CaCdF4 [R-3m], +2.25% biaxial strain in the (10-10) plane
functional: LDA
theoretical energy band gap: 3.82 eV

GeO2 [Pccn, no. 56]
functional: HSE06@PBE
theoretical energy band gap: 5.20 eV
lab value: GeO2 (rutile, P42/mnm): band gap 4.68 eV (10 K, optical absorption)

Sn4S2TeSe [Pm, no. 6], at 6 GPa
functional: PBEsol
maximum first-shell bond length around selenium: 2.762 Å
ΔV/V0: -11.65 %

Ga2Pb [P-3m1, no. 164]
functional: LAK
ΔHf: 0.18 eV/atom

Li2AuGe [F-43m, no. 216]
functional: PBE+D3
mean density of states in a window of roughly ±0.2 eV centred on EF: 0.252 states/eV per atom
avg. Fermi velocity vF: 9.928 10⁵ m/s
direction-averaged ωp: 6.848 eV
orientation-averaged ρλ product: 10.78 10⁻¹⁶ Ω m²

ordered Sn0.1Si0.4Ge0.5 [R3m, no. 160], -1% biaxial strain in the (11-20) plane
functional: PBE
remark: doubtful: the k-mesh, or the interpolation on it, may be too coarse
mean density of states in a window of roughly ±0.2 eV centred on EF: 0.062 states/eV per atom

HfSi [P6_3/mmc, no. 194]
functional: LAK
remark: doubtful: the k-mesh, or the interpolation on it, may be too coarse
mean density of states in a window of roughly ±0.2 eV centred on EF: 0.257 states/eV per atom
avg. Fermi velocity vF: 6.015 10⁵ m/s

MoW2 [I4/mmm], on the lattice of NbW2
functional: PBEsol
ab-plane ρ × λ: 7.861 10⁻¹⁶ Ω m²
c-axis resistivity scaling figure of merit (ρ0λ): 7.694 10⁻¹⁶ Ω m²

A15 V3Ge [Pm-3n, no. 223]
functional: PBE
theoretical energy band gap: 0.00 eV
lab value: band gap 0 eV (a metal, no gap)

Ti3SnC4 [P-43m, no. 215]
functional: LDA
harmonic mean of the directional hole effective masses: 1.670 m_e

AgInB2C2 [P-3m1, no. 164]
functional: PET-OMat-S (machine-learned potential)
remark: without LO-TO splitting
highest Γ-point phonon frequency: 981 1/cm

KThCuS3 [Cmcm, no. 63]
functional: SevenNet-0 (machine-learned potential)
remark: without LO-TO splitting
highest Γ-point phonon frequency: 305 1/cm